According to HSE06, tetragonal O4VZr (space group #88) has a theoretical band gap of 2.17 eV.
At the HSE06 level, tetragonal lithium calcium orthosilicate (space group #121) shows a theoretical band gap of 7.29 eV.
At the DD-r²SCANH with spin-orbit coupling level, monoclinic calcium pyrotantalate (space group #12) shows a theoretical band gap of 7.92 eV.
At the HSE06 level, cubic As7BiGa8 (space group #216) shows a theoretical band gap of 0.57 eV.
According to r²SCAN, orthorhombic Cd3In3Sc2 (space group #47) has a theoretical band gap of 0.00 eV.
At the HSE06 level, BaHgS2 (space group Pmc21) shows a theoretical band gap of 1.98 eV.
According to HSEsol, monoclinic Sn2Te5 (space group #12) has a theoretical band gap of 0.00 eV.
At the G0W0 with spin-orbit coupling level, orthorhombic AlGa2N3 (space group #44) shows a theoretical band gap of 4.16 eV. As measured, AlGa2N3 (alloy, P63mc) has a band gap of 4.09 eV (film, photoluminescence peak).
According to HSE06, tetragonal AgInTe3Zn (space group #122) has a theoretical band gap of 1.21 eV.
According to r²SCAN+rVV10, MgB2O4 (space group C2/c) has a theoretical band gap of 7.70 eV.
At the r²SCAN level, ZrTi4N2 (space group R-3m) shows a theoretical band gap of 0.00 eV.
According to r²SCAN+rVV10, LiSiBO4 (space group I-4) has a theoretical band gap of 7.38 eV.
According to an optimally tuned hybrid with spin-orbit coupling, BaAs2 (space group Pc) has a theoretical band gap of 0.82 eV.
According to HSE06, Ho3ONSe2 (space group C2/m) (remark: 4f levels left out) has a theoretical band gap of 2.95 eV.
At the HSE06 level, orthorhombic Li2S3Si (space group #36) shows a theoretical band gap of 4.13 eV.
According to HSE06, monoclinic HfMg2O4 (space group #12) has a theoretical band gap of 5.49 eV.
According to HSE06, monoclinic Mg6S5Se (space group #12) has a theoretical band gap of 3.53 eV.
According to HSE06, trigonal GeHgO6Te (space group #149) has a theoretical band gap of 2.35 eV.
At the HSE06 level, monoclinic Ga5O12Sc3 (space group #6) shows a theoretical band gap of 4.87 eV.
According to r²SCAN, hexagonal N2ScTa (space group #194) has a theoretical band gap of 0.00 eV.
According to PBEsol, trigonal LaMg2P2 (space group #164) has a theoretical band gap of 0.00 eV.
At the GW (G0W0@r²SCAN) level, hexagonal S2ScTl (space group #194) (start: r²SCAN) shows a theoretical band gap of 1.80 eV. Experimentally, S2ScTl (P63/mmc) has a band gap of 1.51 eV (optical).
At the r²SCANh level, NdAl3(BO3)4 (space group R32) (remark: 4f levels left out) shows a theoretical band gap of 6.88 eV.
At the HSE06 level, tetragonal O4PdPr2 (space group #139) (remark: 4f levels left out) shows a theoretical band gap of 0.57 eV.